{"compound": "CoSnWO6", "space_group": "P42nm", "method": "r²SCAN+U", "net magnetic moment [μB per atom]": 0.00}
{"compound": "NaVWO6", "space_group": "P-1", "method": "DFT (r2SCAN)", "formation energy [eV per atom]": -2.42}
{"compound": "Cr2F6Rb", "space_group": "C2", "method": "r²SCAN+U", "formation energy [eV per atom]": -2.92}
{"compound": "CsNiO2", "space_group": "C2/c", "method": "DFT (r2SCAN)", "remark": "the magnetic order is undecided", "net magnetic moment [μB per atom]": 0.25}
{"compound": "cesium tribromocuprate(II)", "space_group": "I4/mmm", "method": "HSEsol", "formation energy [eV per atom]": -1.04}
{"compound": "K2Lu4Nb2O13Rb2", "space_group": "C2/c", "method": "DFT (r2SCAN)", "formation energy [eV per atom]": -3.04}
{"compound": "NiMnI2", "space_group": "P-4m2", "method": "r²SCAN+rVV10", "formation energy [eV per atom]": -0.17}
{"compound": "InBr", "space_group": "Pm-3m", "method": "r²SCAN+rVV10", "net magnetic moment [μB per atom]": 0.00}
{"compound": "Fe2Ni3O8Zn", "space_group": "Imm2", "method": "DFT (r2SCAN)", "formation energy [eV per atom]": -1.36}
{"compound": "OsSeTe", "space_group": "Pca2_1", "method": "DFT (r2SCAN)", "net magnetic moment [μB per atom]": 0.00}
{"compound": "Lu2S5Sr2", "space_group": "Amm2", "method": "r²SCAN+rVV10", "formation energy [eV per atom]": -2.38}
{"compound": "RbKCrBr4", "space_group": "P21", "method": "r²SCAN+rVV10", "formation energy [eV per atom]": -1.55}
{"compound": "Cl6GeK2", "space_group": "I4/m", "method": "HSEsol", "formation energy [eV per atom]": -1.50}
{"compound": "Br7Cl4Cu4Rb4", "space_group": "P4/mmm", "system": "ISPIN = 1", "method": "r²SCAN+rVV10", "formation energy [eV per atom]": -1.21}
{"compound": "BaLa2S5Zn", "space_group": "I4/mcm", "method": "r²SCAN+rVV10", "formation energy [eV per atom]": -2.21}
{"compound": "CsNb2RuTe6", "space_group": "P2_1/m", "method": "the learned potential PET-MAD, at its own relaxed structure and not DFT's", "volume, as a learned potential alone relaxes it [Å³ per atom]": 35.34, "formation energy, as a learned potential alone relaxes it [eV per atom]": -0.652, "energy above rivals, as a learned potential alone relaxes it [meV per atom]": 14}
{"compound": "Na3BO3", "space_group": "Cmc21", "expt.": "Na3BO3 (P21/c): volume = 12.18 Å³/atom (diffraction)", "method": "a learned potential, on a structure that the potential relaxed and DFT didn't", "volume by a learned potential, on a structure that it relaxed and DFT didn't [Å³ per atom]": 11.81, "formation energy by a learned potential, on a structure that it relaxed and DFT didn't [eV per atom]": -2.226, "energy above rivals by a learned potential, on a structure that it relaxed and DFT didn't [meV per atom]": -69}
{"compound": "NaHf2AsS3", "space_group": "P-1", "method": "DFT (r2SCAN)", "density [g/cm³]": 5.51, "energy above competing phases [meV/atom]": 26, "cohesive energy [eV/atom]": 5.19}
{"compound": "CsF4Lu", "space_group": "P4/mbm", "method": "r²SCAN+rVV10", "net magnetic moment [μB per atom]": 0.00}
{"compound": "Ni3Sc2Si5", "space_group": "Ibam", "method": "DFT (r2SCAN)", "shear modulus [GPa]": 68.8, "Young's modulus [GPa]": 179}
{"compound": "Au3IrZn4", "space_group": "Pmm2", "method": "DFT (r2SCAN)", "density [g/cm³]": 14.39, "cohesive energy [eV/atom]": 3.13, "states at Fermi level [per eV per atom]": 0.239}
{"compound": "CoNb4Si", "space_group": "P4/mcc", "method": "DFT (r2SCAN)", "density [g/cm³]": 7.97, "energy above competing phases [meV/atom]": 25, "cohesive energy [eV/atom]": 6.20, "states at Fermi level [per eV per atom]": 0.87}
{"compound": "CaEuO6Si2", "space_group": "Fm-3m", "method": "DFT (r2SCAN)", "net magnetic moment [μB per atom]": 0.70}
{"compound": "KZnH3", "space_group": "Pm-3m", "method": "hybrid DFT (HSE06)", "theoretical band gap [eV]": 0.00}
{"compound": "EuMgO8S2", "space_group": "P-3", "method": "DFT (r2SCAN)", "remark": "the magnetic order is undecided", "largest atomic moment [μB]": 6.87, "magnetisation [T]": 0.54, "lead of parallel spins over the best other order [meV per magnetic atom]": 0.0}
{"compound": "2H-plumbous iodide", "space_group": "P-3m1", "expt.": "band gap = 2.55 eV (a direct gap, at about 4 K, from the exciton series)", "method": "hybrid DFT (HSE06)", "theoretical least direct gap [eV]": 2.93}
{"compound": "Co4FeMnSi2", "space_group": "P4/mmm", "method": "DFT (PBE)", "volume [Å³ per atom]": 11.2}
{"compound": "Na4SI2", "space_group": "I4/mmm", "method": "HSEsol", "theoretical band gap [eV]": 3.49}
{"compound": "inverse spinel manganese cobaltite", "space_group": "Imma", "method": "r²SCAN+U", "formation energy [eV per atom]": -1.54}
{"compound": "Hf2N5ScTi", "space_group": "Cm", "method": "DFT (r2SCAN)", "strongest infrared line [cm⁻¹]": 287, "strength of the strongest infrared line [km/mol per formula unit]": 7179, "strength per volume of all the infrared lines [km/mol per Å³]": 197.75, "share of the strongest infrared line in the strength of all [%]": 33, "highest vibration at Γ, without the longitudinal shift [cm⁻¹]": 752}
{"compound": "O8PaTh3", "space_group": "Cmmm", "method": "r²SCANh", "net magnetic moment [μB per atom]": 0.00}
{"compound": "IrO6Os2", "space_group": "P4_2/mnm", "method": "DFT (r2SCAN)", "volume [Å³ per atom]": 10.6}